Q: What does DFT (r2SCAN) give for NbO in No. 221 (+3% biaxial strain in the (110) plane, other dimensions held)?
A: The minimum optical phonon frequency ω$_{min}$ at the Γ point (imaginary modes negative) is 89.51 1/cm.

Q: What does hybrid DFT (HSE06) give for C40 VSi$_2$ in No. 180?
A: The minimum optical phonon frequency ω$_{min}$ at the Γ point (imaginary modes negative) is 167.5 1/cm.

Task: estimate the DFT (PBEsol) result for Ga$_3$AlPAs$_3$ in No. 25.
Answer: minimum optical phonon frequency ω$_{min}$ at the Γ point (imaginary modes negative) 70.80 1/cm

Q: What does DFT (PBEsol) give for LiNa$_2$SbSeS$_3$ in No. 8?
A: The minimum optical phonon frequency ω$_{min}$ at the Γ point (imaginary modes negative) is 60.74 1/cm, the relative permittivity ε$_r$ (electronic contribution, averaged over directions) is 5.511 and the polarization-averaged long-wavelength refractive index is 2.348.

Task: estimate the DFT (PBEsol) result for HgScAu2Si2 in P-6m2.
Answer: minimum optical phonon frequency ω$_{min}$ at the Γ point (imaginary modes negative) 71.44 1/cm

Q: What does HSE12s give for MoW$_2$N$_3$ in No. 155?
A: The minimum optical phonon frequency ω$_{min}$ at the Γ point (imaginary modes negative) is 82.62 1/cm.

Q: What does DFT (r2SCAN) give for Hf2ZnN in P63/mmc?
A: The minimum optical phonon frequency ω$_{min}$ at the Γ point (imaginary modes negative) is 47.95 1/cm.

Task: estimate the DFT (PBEsol) result for delta-AuSn in No. 194.
Answer: minimum optical phonon frequency ω$_{min}$ at the Γ point (imaginary modes negative) 53.38 1/cm, basal-plane resistivity due to electron-phonon scattering at 300 K 9.799 μΩ-cm, phonon contribution to the c-axis resistivity at 300 K 13.67 μΩ-cm, electron-phonon coupling parameter 0.485 and electron mean free path at 300 K 10.58 nm
When AuSn (P63/mmc) is measured, the resistivity is 11.1 μΩ cm (298 K) and the resistivity is 10 μΩ cm (nickel arsenide structure, 298 K, approximate).

Task: estimate the SevenNet-0 (machine-learned potential) result for SrPdPt2O6 in Cmmm (+4.5% biaxial strain in the (100) plane, other dimensions held).
Answer: minimum optical phonon frequency ω$_{min}$ at the Γ point (imaginary modes negative) 76.25 1/cm

Task: estimate the DFT (PBEsol) result for β-Si$_3$N$_4$ (-2.25% uniaxial strain along [11-20]).
Answer: minimum optical phonon frequency ω$_{min}$ at the Γ point (imaginary modes negative) 164.8 1/cm, relative permittivity ε$_r$ (electronic contribution, averaged over directions) 4.312 and polarization-averaged long-wavelength refractive index 2.076
Experimentally, Si3N4 (β, P63/m) has a refractive index of 2.05 (at 589 nm, least principal value, depends strongly on additives or impurities). Experimentally, unstrained Si3N4 (P63/m) has an electronic permittivity of 4.

Q: What does DFT (PBEsol) give for Ru in No. 223?
A: The minimum optical phonon frequency ω$_{min}$ at the Γ point (imaginary modes negative) is 37.47 1/cm.

Q: What does DFT (PBEsol) give for PdNi$_2$Ga in No. 123 (on the lattice of PdNi2Al)?
A: The minimum optical phonon frequency ω$_{min}$ at the Γ point (imaginary modes negative) is 126.2 1/cm.

Task: estimate the hybrid DFT (HSE06) result for RbPCl3F in P1.
Answer: minimum optical phonon frequency ω$_{min}$ at the Γ point (imaginary modes negative) 36.11 1/cm

Q: What does DFT (PBEsol) give for Ga$_2$AlNP$_2$ in No. 119 (+1.5% uniaxial strain along [001])?
A: The minimum optical phonon frequency ω$_{min}$ at the Γ point (imaginary modes negative) is 107.0 1/cm, the Tr(κ$_L$)/3 at 300 K is 23.68 W m⁻¹ K⁻¹, the in-plane (⊥ c) lattice thermal conductivity at 300 K is 25.94 W m⁻¹ K⁻¹ and the average lattice thermal conductivity of the isotopically pure crystal at 300 K is 24.14 W m⁻¹ K⁻¹.

Task: estimate the DFT (r2SCAN) result for tetragonal PbTiO3 in P4mm (-2% uniaxial strain along [100]).
Answer: minimum optical phonon frequency ω$_{min}$ at the Γ point (imaginary modes negative) 99.60 1/cm, Tr(κ$_L$)/3 at 300 K 6.149 W m⁻¹ K⁻¹, in-plane (⊥ c) lattice thermal conductivity at 300 K 7.168 W m⁻¹ K⁻¹ and average lattice thermal conductivity of the isotopically pure crystal at 300 K 6.163 W m⁻¹ K⁻¹
Experimentally, unstrained PbTiO3 (P4mm) has a thermal conductivity of 2 W/(m K) (single crystal).

Task: estimate the DFT (r2SCAN) result for Li$_2$SiSe$_3$ in No. 44.
Answer: minimum optical phonon frequency ω$_{min}$ at the Γ point (imaginary modes negative) 56.60 1/cm

Task: estimate the r²SCAN+D3(BJ) result for In$_2$S$_3$ in No. 12.
Answer: minimum optical phonon frequency ω$_{min}$ at the Γ point (imaginary modes negative) -48.92 1/cm

Q: What does PET-OMat-S (machine-learned potential) give for MgRuNiAl in F-43m?
A: The minimum optical phonon frequency ω$_{min}$ at the Γ point (imaginary modes negative) is 186.5 1/cm.

Q: What does r²SCAN+D3(BJ) give for TaNbCSe$_2$ in No. 12?
A: The minimum optical phonon frequency ω$_{min}$ at the Γ point (imaginary modes negative) is 100.6 1/cm.

Task: estimate the DFT (PBEsol) result for NbW$_3$CN$_3$ in No. 38.
Answer: minimum optical phonon frequency ω$_{min}$ at the Γ point (imaginary modes negative) 128.5 1/cm, electron-phonon coupling parameter 0.597 and electron mean free path at 300 K 5.651 nm

Q: What does PET-MAD-S 1.6 (machine-learned potential) give for Hg$_3$S$_2$Se in No. 186?
A: The minimum optical phonon frequency ω$_{min}$ at the Γ point (imaginary modes negative) is 15.77 1/cm.

Q: What does DFT (PBEsol) give for MgCd$_4$ZnTe$_6$ in No. 156?
A: The minimum optical phonon frequency ω$_{min}$ at the Γ point (imaginary modes negative) is 18.61 1/cm.

Q: What does DFT (PBEsol) give for Al$_3$InSi$_2$O$_{10}$ in No. 34?
A: The minimum optical phonon frequency ω$_{min}$ at the Γ point (imaginary modes negative) is -102.9 1/cm, the relative permittivity ε$_r$ (electronic contribution, averaged over directions) is 2.979 and the polarization-averaged long-wavelength refractive index is 1.726.

Q: What does SevenNet-0 (machine-learned potential) give for IrPdO$_4$ in No. 65 (+0.75% biaxial strain in the (001) plane)?
A: The minimum optical phonon frequency ω$_{min}$ at the Γ point (imaginary modes negative) is 86.19 1/cm.

Task: estimate the HSE06+D3(BJ) result for AsSeBr in No. 160.
Answer: minimum optical phonon frequency ω$_{min}$ at the Γ point (imaginary modes negative) 87.52 1/cm

Q: What does DFT (PBEsol) give for CdBeSSe in No. 156?
A: The minimum optical phonon frequency ω$_{min}$ at the Γ point (imaginary modes negative) is 29.60 1/cm, the relative permittivity ε$_r$ (electronic contribution, averaged over directions) is 6.257, the polarization-averaged long-wavelength refractive index is 2.501 and the birefringence (n$_e$ − n$_o$) is 0.133.

Task: estimate the hybrid DFT (HSE06) result for NiCoGa$_2$ in No. 123.
Answer: minimum optical phonon frequency ω$_{min}$ at the Γ point (imaginary modes negative) 137.3 1/cm

Task: estimate the DFT (r2SCAN) result for GaAl$_3$N$_4$ in No. 115 (+1% biaxial strain in the (100) plane) (remark: doubtful: the pseudopotential, basis or grid may have caused an error).
Answer: minimum optical phonon frequency ω$_{min}$ at the Γ point (imaginary modes negative) 182.5 1/cm

Q: What does PET-OMat-S (machine-learned potential) give for C49-TiSi$_2$?
A: The minimum optical phonon frequency ω$_{min}$ at the Γ point (imaginary modes negative) is 182.3 1/cm.

Q: What does DFT (PBEsol) give for PtSbTe in No. 31?
A: The minimum optical phonon frequency ω$_{min}$ at the Γ point (imaginary modes negative) is 59.76 1/cm.

Task: estimate the hybrid DFT (HSE06) result for L12 CrPt3 in Pm-3m (+1.5% biaxial strain in the (001) plane, other dimensions held).
Answer: minimum optical phonon frequency ω$_{min}$ at the Γ point (imaginary modes negative) 114.2 1/cm

Q: What does DFT (r2SCAN) give for PtAu$_3$ in No. 12 (-1.2% biaxial strain in the (001) plane)?
A: The minimum optical phonon frequency ω$_{min}$ at the Γ point (imaginary modes negative) is 67.48 1/cm.